{"formula": "O3-lithium chromium oxide", "case": "+0.8% strain applied along the [0001] axis", "experimental value": "unstrained LiCrO2 (R-3m): ordered moment 2.68 μB (for Cr, neutron diffraction)", "xc": "HSE03", "remark": "not the ground state", "maximum site-projected spin moment [Bohr magnetons]": 2.869}
{"formula": "Na₃Mn₂BiO₆", "sg": "C2/m, No. 12", "xc": "r²SCAN", "maximum site-projected spin moment [Bohr magnetons]": 3.665}
{"formula": "MgVF6", "sg": "C2/m", "case": "C2/m order with 100% unlike pairs", "xc": "HSE", "maximum site-projected spin moment [Bohr magnetons]": 0.837}
{"formula": "Na₂MnF₆", "sg": "P-31m, No. 162", "case": "spin-polarized, FM", "xc": "TM", "maximum site-projected spin moment [Bohr magnetons]": 2.685}
{"formula": "YFe₂O₆", "sg": "P-31m, No. 162", "xc": "GGA-PBEsol", "maximum site-projected spin moment [Bohr magnetons]": 1.925}
{"formula": "K2Ta4V2O13", "sg": "C2/m", "xc": "PBE+U", "maximum site-projected spin moment [Bohr magnetons]": 2.620}
{"formula": "Zr₃VTa₆Si₈", "sg": "P1, No. 1", "xc": "GGA-PBEsol", "remark": "doubtful", "maximum site-projected spin moment [Bohr magnetons]": 0.376}
{"formula": "MgMnSe2", "sg": "P-4m2", "case": "at 1.5 GPa", "xc": "r²SCAN", "maximum site-projected spin moment [Bohr magnetons]": 4.301}
{"formula": "spinel cobalt ferrite", "case": "at a pressure of 6 GPa", "xc": "r²SCAN", "maximum site-projected spin moment [Bohr magnetons]": 4.127}
{"formula": "HfCrRuAl", "sg": "F-43m, No. 216", "case": "UUDD spin arrangement", "xc": "GGA-PBEsol", "maximum site-projected spin moment [Bohr magnetons]": 2.456, "energy relative to the ferromagnetically initialized state [meV per Cr atom]": 170.4, "near-Fermi-level density of states (DOS, window half-width ≈ 0.4 eV) [states/eV per atom]": 0.532}
{"formula": "U4Te3O4", "sg": "I4/mmm", "case": "+4.5% uniaxial strain along [001], other dimensions held", "xc": "HSE", "maximum site-projected spin moment [Bohr magnetons]": 1.983}
{"formula": "RbFeF6", "sg": "R-3m", "case": "spins up-up-down", "xc": "HSE", "maximum site-projected spin moment [Bohr magnetons]": 2.758, "energy relative to the FM-initialized state [meV per Fe atom]": -0.364}
{"formula": "NaMnSi₂O₆", "sg": "C2/c, No. 15", "case": "ferromagnetic (001) planes stacked antiferromagnetically", "xc": "GGA-PBEsol", "maximum site-projected spin moment [Bohr magnetons]": 3.568, "energy relative to the FM-initialized state [meV per Mn atom]": -10.12}
{"formula": "C2CuN2Se2", "sg": "C2/m", "case": "at 1 GPa", "xc": "HSE03", "remark": "doubtful", "maximum site-projected spin moment [Bohr magnetons]": 0.372}
{"formula": "NiLu₂S₄", "sg": "Fd-3m, No. 227", "xc": "HSE", "remark": "not the ground state", "maximum site-projected spin moment [Bohr magnetons]": 1.433}
{"formula": "SrGdF₅", "sg": "P4/mmm, No. 123", "xc": "r²SCAN", "maximum site-projected spin moment [Bohr magnetons]": 6.751}
{"formula": "MoSbF₆", "sg": "R-3, No. 148", "case": "cell parameters taken from MoBiF₆", "xc": "HSE", "maximum site-projected spin moment [Bohr magnetons]": 2.629, "median optical transition energy [eV]": 9.882}
{"formula": "CsK₂MnSe₄", "sg": "I-42m, No. 121", "xc": "HSE", "maximum site-projected spin moment [Bohr magnetons]": 3.126}
{"formula": "CrFBr2", "sg": "Immm", "case": "on the lattice of CrFCl2", "xc": "DFT-LDA", "maximum site-projected spin moment [Bohr magnetons]": 2.683, "spin-orbit-induced magnetic anisotropy energy (positive for an easy axis) [meV atom⁻¹]": 0.041, "MCA energy density (+ easy axis, − easy plane) [MJ/m³]": 0.347, "element-resolved orbital moment for the most magnetic element [Bohr magnetons]": -0.008}
{"formula": "nickel(III) phosphate", "sg": "I4₁md, No. 109", "xc": "HSE", "maximum site-projected spin moment [Bohr magnetons]": 0.997}
{"formula": "HfCo₃", "sg": "Pm-3m, No. 221", "xc": "r²SCAN", "maximum site-projected spin moment [Bohr magnetons]": 1.162}
{"formula": "VP₂O₆F₂", "sg": "P-3, No. 147", "xc": "HSE06+D3(BJ)", "maximum site-projected spin moment [Bohr magnetons]": 0.984}
{"formula": "wolframite nickel tungstate", "experimental value": "ordered moment 2.25 μB (for Ni, by neutron diffraction, on a single crystal)", "xc": "WC", "maximum site-projected spin moment [Bohr magnetons]": 1.563}
{"formula": "CuAlF₅", "sg": "Immm, No. 71", "xc": "rSCAN", "maximum site-projected spin moment [Bohr magnetons]": 0.821}